DFT results

[SCAN+rVV10] cubic Al3Pu (remark: not the ground state): V/N = 18.8 Å³ per atom
[r2SCAN] PVO4 (Cmcm): V/N = 10.1 Å³ per atom [experiment: volume 10.65 Å³/atom (diffraction)]
[LDA] Pt5CuP (P4/mmm), -2.4% uniaxial strain along [100]: V/N = 14.4 Å³ per atom
[HSE12s] PdRhTi6 (Pm-3): V/N = 15.7 Å³ per atom
[r2SCAN+rVV10] SnCdGePAs (P1): V/N = 23.8 Å³ per atom
[PET-OMAD-S (machine-learned potential)] Al2Ga5N7 (Imm2), Imm2 ordering, 43% unlike pairs: V/N = 11.1 Å³ per atom
[r2SCAN+D3(BJ)] C3H7PO2 (P-1), at 4 GPa: V/N = 8.1 Å³ per atom
[SevenNet-l3i5 (machine-learned potential)] L12 Pd3Ti, (111) biaxial strain, ε = +2.4%: V/N = 15.5 Å³ per atom [experiment: unstrained Pd3Ti (Pm-3m): volume 13.94 Å³/atom (diffraction)]
[PET-OMat-S (machine-learned potential)] Cu2Fe3Ir3 (Cmmm): V/N = 12.9 Å³ per atom
[r2SCAN] Sn3SiO (Cmcm): V/N = 20.5 Å³ per atom
[MACE-MPA-0 (machine-learned potential)] Cs2Te3 (Cmc21), uniaxially strained by -2% along [100] (remark: doubtful: it relaxed to a cell whose proportions differ from the given one's by over 8%): V/N = 49.2 Å³ per atom
[MACE-MPA-0 (machine-learned potential)] NiZrGe (P4/nmm): V/N = 16.1 Å³ per atom
[PBEsol] InCu6La2 (P-3m1): V/N = 17.7 Å³ per atom
[r2SCAN] cubic NbSrO3, (001) biaxial strain, ε = +1%: V/N = 13.4 Å³ per atom [experiment: unstrained NbSrO3 (Pnma): volume 13.07 Å³/atom (diffraction)]
[OFR2] Pd6MnTa (P4/mmm): V/N = 14.7 Å³ per atom
[rev-vdW-DF2] SbTeSe4 (P2/m): V/N = 26.9 Å³ per atom
[r2SCAN] Ti6ZrC2N5 (Cm), uniaxially strained by -1% along [010]: V/N = 10.1 Å³ per atom
[rev-vdW-DF2] Ru2O2I3Br (C2): V/N = 23.4 Å³ per atom
[LAK] AlGa3NAs3 (R3m): V/N = 20.8 Å³ per atom
[PBEsol] CoMn3V2Ge2 (R3m): V/N = 11.4 Å³ per atom
[PET-OMAD-S (machine-learned potential)] Pt3Se (Cmcm), at 8 GPa: V/N = 15.5 Å³ per atom
[r2SCAN+rVV10] MoMnBa2O6 (P4/mmm): V/N = 13.2 Å³ per atom [experiment: MoMnBa2O6 (Fm-3m): volume 13.69 Å³/atom (diffraction)]
[rev-vdW-DF2] H2Hg2O3 (P-3m1): V/N = 12.2 Å³ per atom
[PBEsol] LiRbGeF6 (P312), (11-20) biaxial strain, ε = +3%: V/N = 16.0 Å³ per atom